{"compound": "fcc thulium(1 0 0) surface", "method": "r2SCAN", "workfunction [eV]": 2.73, "expt.": "Tm (P63/mmc): work function = 3.1 eV (polycrystal, experimental value quoted from Rare Earth Metals and Alloys)"}
{"compound": "MnIr3Ga2", "space_group": "Immm", "system": "(110) surface", "method": "r2SCAN", "workfunction [eV]": 4.72}
{"compound": "NaTa₆Ni₃₀Cu₆Te₆(0 0 1) surface", "space_group": "Cmmm", "system": "no spin", "method": "r2SCAN+rVV10", "workfunction [eV]": 3.06}
{"compound": "A15 Mo₃Ge(2 2 1) surface", "method": "r2SCAN", "workfunction [eV]": 4.18}
{"compound": "W₂CoSn(0 0 1) surface", "space_group": "I4/mmm", "method": "r2SCAN", "workfunction [eV]": 4.93}
{"compound": "Li₈Al(1 0 0) surface", "space_group": "I4/mmm", "method": "r2SCAN", "workfunction [eV]": 2.91}
{"compound": "LaRh(213̄1) surface", "space_group": "P6₃/mmc", "method": "r2SCAN", "workfunction [eV]": 2.92}
{"compound": "V₅Mn₄Fe₂(1 0 0) surface", "space_group": "I4/mmm", "method": "r2SCAN", "workfunction [eV]": 3.65}
{"compound": "Ta₄SbSe₂(0 0 1) surface", "space_group": "I4/mmm", "method": "r2SCAN+D4", "workfunction [eV]": 4.02}
{"compound": "ZrWMo", "space_group": "Imma", "system": "(121) surface", "method": "r2SCAN", "workfunction [eV]": 3.92}
{"compound": "Co₃Ge₂(011̄2) surface", "space_group": "R3̄m", "method": "r2SCAN", "workfunction [eV]": 4.63}
{"compound": "Sr₂Pd₂In(1 1 1̄) surface", "space_group": "C2/c", "method": "r2SCAN+rVV10", "workfunction [eV]": 3.04}
{"compound": "Mo₂Au₂CO₂(0001) surface", "space_group": "R3̄m", "method": "PBEsol", "workfunction [eV]": 7.12}
{"compound": "TaNb₂O₆(0 0 1) surface", "space_group": "P4₂/mnm", "method": "r2SCAN", "workfunction [eV]": 3.17}
{"compound": "MgSiTe₃(1 0 1) surface", "space_group": "P1̄", "method": "r2SCAN+rVV10", "workfunction [eV]": 4.82}
{"compound": "LiRh₂Al(1 1 0) surface", "space_group": "Fm3̄m", "method": "r2SCAN", "workfunction [eV]": 4.40}
{"compound": "VFeRuAl(1 0 3) surface", "space_group": "P4/nmm", "method": "r2SCAN", "workfunction [eV]": 4.30}
{"compound": "HfCd(0 0 1) surface", "space_group": "Cmcm", "method": "PBEsol", "workfunction [eV]": 4.18}
{"compound": "nickel monophosphide(3 1 0) surface", "space_group": "Cmc2₁", "system": "no spin", "method": "r2SCAN", "workfunction [eV]": 5.27}
{"compound": "Ni4Hg2Ga3", "space_group": "I4/mmm", "system": "(001) surface, no spin", "method": "r2SCAN", "workfunction [eV]": 4.30}
{"compound": "TiNi₂Si₂(1 0 3) surface", "space_group": "I4/mmm", "method": "r2SCAN", "workfunction [eV]": 4.54}
{"compound": "L21 Co₂FeGe(1 1 0) surface", "method": "r2SCAN", "workfunction [eV]": 4.74}
{"compound": "ZrRh₂Bi(1 0 1) surface", "space_group": "I4/mmm", "method": "PBEsol", "workfunction [eV]": 3.68}
{"compound": "titanium diantimonide(1 1 2) surface", "space_group": "I4/mcm", "method": "r2SCAN", "workfunction [eV]": 4.48}